Simulation summary

According to PBEsol+D3(BJ), B3P2As (P3m1) has a theoretical largest gap near EF of 0.957 eV and a theoretical energy gap between occupied and unoccupied states of 0.957 eV.

According to DFT (r2SCAN), HfO₆Pb₂Sn (R3) has a theoretical largest gap near EF of 3.430 eV and a theoretical energy gap between occupied and unoccupied states of 3.430 eV.

At the B1WC level, Fr2MnCl4 (I4/mmm) shows a theoretical largest gap near EF of 4.773 eV, a theoretical energy gap between occupied and unoccupied states of 4.773 eV and a largest local magnetic moment (spin contribution) of 4.501 μ_B.

According to hybrid DFT (HSE06), Ca₂O₄Sn (Pbam) has a theoretical largest gap near EF of 4.495 eV and a theoretical energy gap between occupied and unoccupied states of 4.495 eV. Measurements on it find a band gap of 5.05 eV.

According to DFT (r2SCAN), an In atom occupying an Al lattice site (next to 2 P and 2 Sb) in Al₂Ga₄P₃Sb₃ (Cm) (1 out of 6) has a theoretical largest gap near EF of 0.814 eV and a theoretical energy gap between occupied and unoccupied states of 0.814 eV.

According to DFT (r2SCAN), Hg substituting for Cu in Cu2ZnGeTe4 (I-42m) (1 in 8) has a theoretical largest gap near EF of 0.223 eV and a theoretical energy gap between occupied and unoccupied states of 0.000 eV.

At the hybrid DFT (HSE06) level, a neutral Zn-on-Si antisite in Cu2ZnSiSe3Te (Cm) (32-atom cell) shows a theoretical largest gap near EF of 1.117 eV and a theoretical energy gap between occupied and unoccupied states of 0.000 eV.

According to DD-PBE0, a Cu atom occupying an Al lattice site (site 2 of 2) in rhombohedral Al₄C₃ (1 out of 16) (remark: doubtful: the moment doesn't fit the electron count, so bands are partly filled on this k-mesh) has a theoretical largest gap near EF of 2.024 eV, a theoretical energy gap between occupied and unoccupied states of 0.000 eV, a net spin magnetization integrated over the cell of 1.49 μ_B and a largest local magnetic moment (spin contribution) of 0.250 μ_B. In the lab, undoped Al4C3 (R-3m) shows a band gap of 2.0 eV (approximate value).

According to hybrid DFT (HSE06), Ge7S2Se2Te3 (Cm) has a theoretical largest gap near EF of 0.613 eV and a theoretical energy gap between occupied and unoccupied states of 0.613 eV.

At the AM05 level, a neutral Ba interstitial in Ba₃Cr₂S₆ (R3̄c) (supercell size: 44 atoms) (remark: not the ground state) shows a theoretical largest gap near EF of 0.244 eV and a theoretical energy gap between occupied and unoccupied states of 0.244 eV.

At the HSE06+D3(BJ) level, S substituting for Br in PtBr2I2 (C2/m) (1 in 10) shows a theoretical largest gap near EF of 0.681 eV, a theoretical energy gap between occupied and unoccupied states of 0.681 eV, a net spin magnetization integrated over the cell of 1 μ_B and a largest local magnetic moment (spin contribution) of 0.611 μ_B.

According to hybrid DFT (HSE06), Mg3HgTe4 (P-43m) has a theoretical largest gap near EF of 2.012 eV and a theoretical energy gap between occupied and unoccupied states of 2.012 eV.

At the MS2 level, a Cd atom occupying a Ge lattice site in quartz-type GeO₂ (with 11.1% cadmium) shows a theoretical largest gap near EF of 2.265 eV and a theoretical energy gap between occupied and unoccupied states of 0.635 eV. Measurements on undoped GeO2 (hexagonal, quartz type, P3121) find a band gap of 6.6 eV.

According to r2SCAN+SOC, rock-salt MgSe has a theoretical largest gap near EF of 2.340 eV and a theoretical energy gap between occupied and unoccupied states of 2.340 eV. Measurements on MgSe (zinc blende, F-43m) find a band gap of 4.05 eV (300 K).

According to DFT (PBEsol), a neutral Ca vacancy in BrCa₂H₃ (P3̄m1) (supercell size: 54 atoms) (remark: doubtful: the cell, or its vacuum, may be too small for this result) has a theoretical largest gap near EF of 2.530 eV and a theoretical energy gap between occupied and unoccupied states of 2.530 eV.

According to hybrid DFT (HSE06), Rb2Ag2HfS4 (C222) has a theoretical largest gap near EF of 2.775 eV and a theoretical energy gap between occupied and unoccupied states of 2.775 eV.

According to HISS, CrGaSe₃ (Cc) has a theoretical largest gap near EF of 1.378 eV, a theoretical energy gap between occupied and unoccupied states of 1.378 eV and a largest local magnetic moment (spin contribution) of 3.192 μ_B.

According to r2SCAN+D3(BJ), Ge substituting for Si in SiS2 (P21/c) (1 in 12) has a theoretical largest gap near EF of 3.282 eV and a theoretical energy gap between occupied and unoccupied states of 3.282 eV.

At the HSE12s level, Cd substituting for Ga (site 4 of 6) in a sheet of Ga3SeS2 (1 in 18) shows a theoretical largest gap near EF of 1.786 eV, a theoretical energy gap between occupied and unoccupied states of 0.936 eV, a net spin magnetization integrated over the cell of 1 μ_B and a largest local magnetic moment (spin contribution) of 0.182 μ_B.

According to DD-r2SCANH, P substituting for As in Zn3AsCl3 (Pm) (1 in 4) has a theoretical largest gap near EF of 3.128 eV and a theoretical energy gap between occupied and unoccupied states of 3.128 eV.

According to r2SCAN0, F₅FrMnRb (Pmmm) has a theoretical largest gap near EF of 5.463 eV, a theoretical energy gap between occupied and unoccupied states of 5.463 eV and a largest local magnetic moment (spin contribution) of 3.504 μ_B.

According to hybrid DFT (HSE06), a Co atom occupying an Al lattice site in AlO₄W (C2/m) (with 12.5% cobalt) (remark: doubtful: the cells may differ in a second way, such as a distortion that only some of them made, so their differences needn't come from the stated change) has a theoretical largest gap near EF of 2.026 eV and a theoretical energy gap between occupied and unoccupied states of 2.026 eV.

According to DFT-LDA, BrI₂Na₃ (Immm) has a theoretical largest gap near EF of 3.266 eV and a theoretical energy gap between occupied and unoccupied states of 3.266 eV.

At the GW (G0W0@PBE) level, O₄Sn₃ (P2₁/c) shows a theoretical largest gap near EF of 2.798 eV and a theoretical energy gap between occupied and unoccupied states of 2.798 eV. In experiments on O4Sn3 (P21/c), the band gap is 2.46 eV (powder, nanostructure, UV-vis diffuse reflectance).

At the PBEsol+D3(BJ) level, an As atom occupying a Te lattice site (site 1 of 3) in Cd₅MgTe₆ (P4̄m2) (1 out of 12) shows a theoretical largest gap near EF of 0.669 eV and a theoretical energy gap between occupied and unoccupied states of 0.000 eV.

At the hybrid DFT (HSE06) level, a S atom occupying a Se lattice site in orthorhombic GeSe (1 out of 16) shows a theoretical largest gap near EF of 1.373 eV and a theoretical energy gap between occupied and unoccupied states of 1.373 eV. In experiments on undoped GeSe (orthorhombic, Pnma), the band gap is 1.16 eV.

At the hybrid DFT (HSE06) level, a neutral Ac vacancy in AcClO (P4/nmm) (supercell size: 24 atoms) shows a theoretical largest gap near EF of 3.489 eV, a theoretical energy gap between occupied and unoccupied states of 0.532 eV, a net spin magnetization integrated over the cell of 3 μ_B and a largest local magnetic moment (spin contribution) of 0.578 μ_B.

According to hybrid DFT (HSE06), a Pd atom occupying a Rh lattice site in LiRhSbSc (F4̄3m) (1 out of 8) has a theoretical largest gap near EF of 1.028 eV and a theoretical energy gap between occupied and unoccupied states of 0.000 eV.

At the hybrid DFT (HSE06) level, a Te atom occupying a Ge lattice site in GeSe₂ (I4̄2d) (1 out of 16) shows a theoretical largest gap near EF of 2.042 eV and a theoretical energy gap between occupied and unoccupied states of 2.042 eV. As measured, undoped GeSe2 (amorphous) has an optical gap of 2.2 eV (optical absorption).

At the hybrid DFT (HSE06) level, a Mo atom occupying a Nb lattice site in Ca₂LaNbO₆ (Pc) (1 out of 4) shows a theoretical largest gap near EF of 2.200 eV, a theoretical energy gap between occupied and unoccupied states of 1.973 eV, a net spin magnetization integrated over the cell of 1 μ_B and a largest local magnetic moment (spin contribution) of 0.590 μ_B.

According to LAK, neutral Li in an interstitial position in PtS₂Se₂Ti (Pm) (supercell size: 24 atoms) has a theoretical largest gap near EF of 0.793 eV and a theoretical energy gap between occupied and unoccupied states of 0.000 eV.

At the DFT (r2SCAN) level, a Hg atom occupying a Li lattice site (site 3 of 4) in Cl₅CuLi₄ (R3m) (1 out of 16) shows a theoretical largest gap near EF of 2.048 eV and a theoretical energy gap between occupied and unoccupied states of 0.118 eV.